First-principles data

HfW₂VC₄ in P4/mmm, tetragonal was studied in LDA, where its mean density of states in a window of roughly ±0.2 eV centred on E_F equals 0.459 states/eV per atom. Within PBEsol, Hg7S3Te4 in Imm2 is found to have a bulk modulus K of 47 GPa. Within GLLB-SC, β-silicon nitride in P6₃/m, hexagonal is found to have a computed minimum direct band gap of 7.535 eV. Experiment gives Si3N4 (c (cubic), Fd-3m) a band gap of 4.8 eV. gold in Fm3̄m, cubic (+2% [110] uniaxial strain) was studied in HSE06, where its computed electronic band gap equals 0.00 eV. In experiments on unstrained Au (Fm-3m), the band gap is 0 eV (a metal, no gap). Within GFN1-xTB (tight binding), Pb₅SnTe₆ in C2/m, monoclinic (+2.25% (100) biaxial strain) (remark: without LO-TO splitting) is found to have a top zone-centre optical mode of 168 1/cm. Within HSE06, Sr2As2O2Te2Se in C2/m (remark: doubtful: it includes the strain energy of another functional's geometry) is found to have a mixing energy relative to Sr₂As₂O₂Te₃ and Sr₂As₂O₂Se₃ in the C2/m structure of -5.100 meV per atom. Li2PtAl in F-43m was studied in BLYP, where its mean density of states in a window of roughly ±0.2 eV centred on E_F equals 0.357 states/eV per atom, its average band velocity magnitude at E_F equals 8.254 10⁵ m/s, its ħω_p (directional average) equals 7.068 eV and its orientation-averaged ρλ product equals 9.026 10⁻¹⁶ Ω m². MgCd3Te4 in P3m1 was studied in r2SCAN (remark: doubtful), where its c-axis lattice thermal conductivity at 300 K equals 4.334 W m-1 K-1.